First-principles data

In2Al3As5 (I-4m2) by r2SCAN+D3(BJ)+SOC -> average volume per atom 25 Å^3/atom
rock-salt ZrN (Fm-3m), -1.6% biaxial strain in the (110) plane by DFT (r2SCAN) -> average volume per atom 12 Å^3/atom; vs experiment: unstrained ZrN (Fm-3m): volume 11.99 Å³/atom (diffraction)
2H-CuO2Y, (0001) biaxial strain, ε = -1% by DFT (PBEsol) -> average volume per atom 15 Å^3/atom
Cu2GeSe2Te (Imm2) by DFT (PBEsol) -> average volume per atom 23 Å^3/atom
CuLaZn2 (F-43m) by LAK -> average volume per atom 21 Å^3/atom
ordered Ba0.5Ca0.5I2 (Cmmm) by MACE-MPA-0 (machine-learned potential) -> average volume per atom 51 Å^3/atom
ordered Ba5In0.5Ga0.5 (I4/mmm) by rev-vdW-DF2 -> average volume per atom 53 Å^3/atom
La6AlInC2 (Fm-3m) by DFT (r2SCAN) -> average volume per atom 29 Å^3/atom
BrNaO6Ra2 (Fm-3m) by DFT (PBEsol) -> average volume per atom 14 Å^3/atom
zircon-type ScVO4 (I41/amd) by WC -> average volume per atom 12 Å^3/atom; vs experiment: volume 11.72 Å³/atom (diffraction)
Cu2GeO4 (C2/c), [100] axis strained uniaxially by +1.2% by hybrid DFT (HSE06) -> average volume per atom 11 Å^3/atom
CaO2Zn (P-4m2) by DFT (r2SCAN) -> average volume per atom 13 Å^3/atom